Calculated properties

Q: What does r²SCAN give for monoclinic TiTa2NbO8 (No. 12) (remark: doubtful: it includes the strain energy of another functional's geometry)?
A: The formation energy is -2.97 eV/atom.

Q: What does GFN1-xTB (tight binding) give for GaAl2As3 (Imm2) (at 1.5 GPa)?
A: The volume is 21.9 Å³/atom.

As measured, Au3Li (Pm-3m) has a volume of 15.68 Å³/atom (diffraction).
Task: estimate the optB88-vdW result for cubic Au3Li (No. 221).
Answer: volume 16.9 Å³/atom

As measured, NiFe (P4/mmm) has a volume of 11.49 Å³/atom (diffraction).
Q: What does EAM (force field) give for tetrataenite (NiFe) (initial structure: P4/mmm)?
A: The volume is 10.3 Å³/atom.

Task: estimate the PBE+D3(BJ) result for SnSeTe (P3m1) (on the lattice of PtSeTe).
Answer: theoretical band gap 0.00 eV

Q: What does PBEsol give for tetragonal Al2PN (No. 115) (lattice fixed to that of Ga2PN)?
A: The density of states at the Fermi level is 0.096 states/eV per atom.

Q: What does HSE06 give for rhombohedral InGaSbP (No. 160)?
A: The theoretical band gap is 0.00 eV.

Task: estimate the PBE result for Mo6Fe11B5 (C2/m).
Answer: volume 11.0 Å³/atom

Q: What does revPBE give for monoclinic Ni3AuCu2Sn2 (No. 6) (ε_biax = +2.4% in the (001) plane, all other strains zero)?
A: The density of states within about 0.2 eV of the Fermi level is 0.612 states/eV per atom, the energy relative to the unstrained cell is 14.68 meV/atom and the mean in-plane stress, positive in tension is 5.938 GPa.

Q: What does HSE06 give for orthorhombic Sn3HfO8 (No. 65) (lattice fixed to that of Sn3GeO8)?
A: The theoretical band gap is 3.98 eV.

Task: estimate the PET-OMat-S+D3(BJ) (machine-learned potential) result for cubic ordered AlSb0.75P0.25 (No. 215) ((001) biaxial strain, ε = -3%) (remark: without LO-TO splitting).
Answer: highest zone-center phonon 392 cm-1

Task: estimate the GFN1-xTB (tight binding) result for SnSi3C4 (Amm2) (+4.5% uniaxial strain along [001], other dimensions held).
Answer: theoretical band gap 1.51 eV

Q: What does PET-OMAD-S (machine-learned potential) give for rhombohedral Si3C (No. 160) (-1% [0001] uniaxial strain)?
A: The volume is 14.5 Å³/atom.

Task: estimate the MACE-MPA-0 (machine-learned potential) result for Hf2Ta3V2C7 (R3m) (+1.2% biaxial strain in the (0001) plane).
Answer: volume 11.1 Å³/atom

Q: What does GFN1-xTB (tight binding) give for trigonal In3AlP3As (No. 156) (+1.5% [0001] uniaxial strain)?
A: The volume is 25.5 Å³/atom.

Task: estimate the PBE result for a sheet of ordered WSe1.5Te0.5.
Answer: lattice constant a 3.375 Å, lattice constant b 5.834 Å, mean distance to the nearest neighbour 2.577 Å, height between the outermost atoms 3.566 Å, shortest distance from Te to its first shell of neighbours 2.725 Å and longest distance from Te to its first shell of neighbours 2.727 Å

Q: What does PBEsol give for Cu2ZnSnO4 (P-3m1)?
A: The density of states within about 0.2 eV of the Fermi level is 0.574 states/eV per atom.

Task: estimate the r²SCAN result for tetragonal ordered Ga0.75Al0.25P (No. 115).
Answer: elastic constant C33 140.6 GPa, elastic constant C44 70.99 GPa, Poisson's ratio (Hill average) 0.238, Vickers hardness (empirical estimate) 8.476 GPa, longitudinal speed of sound in a polycrystal 6.667 km/s and transverse speed of sound in a polycrystal 3.908 km/s

Experimentally, unstrained SnO2 (rutile, P42/mnm) has a band gap of 3.59 eV.
Q: What does PBE0@PBE give for pyrite-type SnO2 (Pa-3) (+2% biaxial strain in the (111) plane)?
A: The theoretical band gap is 2.11 eV.

Q: What does EAM (force field) give for monoclinic Fe3CoNi8 (No. 10) (+2.25% [001] uniaxial strain)?
A: The volume is 11.2 Å³/atom.

Q: What does r²SCAN give for L10 FePd (P4/mmm) (at 10 GPa)?
A: The volume is 13.1 Å³/atom.

Q: What does PBE give for tetragonal MnFeNi6 (No. 123) (+1.6% [001] uniaxial strain)?
A: The magnetic moment is 1.25 μB/atom.

Q: What does PBEsol give for monoclinic SnSi2O6 (No. 5) (+3% [100] uniaxial strain)?
A: The theoretical smallest direct gap is 3.512 eV.

Q: What does PBEsol give for tetragonal Tl2Ge2Cl3Br3 (No. 115) (remark: doubtful: the gap is so narrow that the bands may be inverted)?
A: The hole mass (harmonic mean over directions) is 0.021 m_e.